DFT results

HgIr2Se4 (space group Fd-3m); HSE06; theoretical E_g 1.32 eV
Hf₉V₁₁Si₁₀ (space group Pmm2); r2SCAN; density 8.70 g/cm^3; E_hull (compound itself excluded from the hull) 18 meV atom⁻¹; cohesive energy (E_coh) 5.92 eV/atom; density of states at the Fermi energy 0.45 per eV per atom
mixed-valence perovskite CsAuI₃; r²SCAN+rVV10; mean atomic volume 40.5 Å³/atom; vs observed: volume 41.49 Å³/atom (297 K, diffraction)
Ca₃La₂Ni₆ (space group R3̄m); r²SCAN+rVV10 (remark: the magnetic order is undecided); maximum magnetic moment on an individual atom 0.38 μB; magnetisation μ_0M 0.00 T; absolute DOS spin polarization at E_F 0.00 %; energy gain of the FM state over the most stable alternative spin configuration -5 meV per magnetic atom
(0 0 1)-oriented Au₂NiAl surface (space group P4mm); r2SCAN; r²SCAN adsorption energy of F 0.47 eV
(0 0 1)-oriented Ta₂Te surface (space group P4/nmm); r²SCAN+rVV10; WF 3.79 eV
Ca₂Y₃Ni₁₀Al₂ (space group Imm2); r2SCAN; magnetization M 0.00 Bohr magnetons per atom
Gd₂Os (space group I4/mmm); r²SCAN+rVV10; maximum magnetic moment on an individual atom 7.11 μB; magnetisation μ_0M 0.00 T; absolute DOS spin polarization at E_F 0.00 %; energy gain of the FM state over the most stable alternative spin configuration -17 meV per magnetic atom
LiCu2O4 (space group Fd-3m); r2SCAN; elastic shear modulus 54 GPa; Young's modulus 143 GPa
Ir₂In₃ (space group I4/mmm); r2SCAN; formation energy from the elements -0.07 eV/atom
RbScTe2 (space group P-3m1); r²SCAN+rVV10; density 4.73 g/cm^3; E_hull (compound itself excluded from the hull) 15 meV atom⁻¹; cohesive energy (E_coh) 3.97 eV/atom
Co₉ZnGe₂ (space group P6₃/mmc); r2SCAN; bulk modulus B_0 182 GPa
Sr3WO6 (space group Cc), (100) surface; r2SCAN; surface formation energy 1.00 J m-2
In₂Sn₂O₇ (space group Fd3̄m); HSE06; theoretical smallest direct gap 1.98 eV; theoretical E_g (with SOC) 1.96 eV
Rh₅Bi₈ (space group P2/m); r²SCAN+rVV10; bulk modulus B_0 65 GPa
Ni₃Ga₂Ge₃O₁₂ (space group C2/m); HSE06; magnetization M 0.00 Bohr magnetons per atom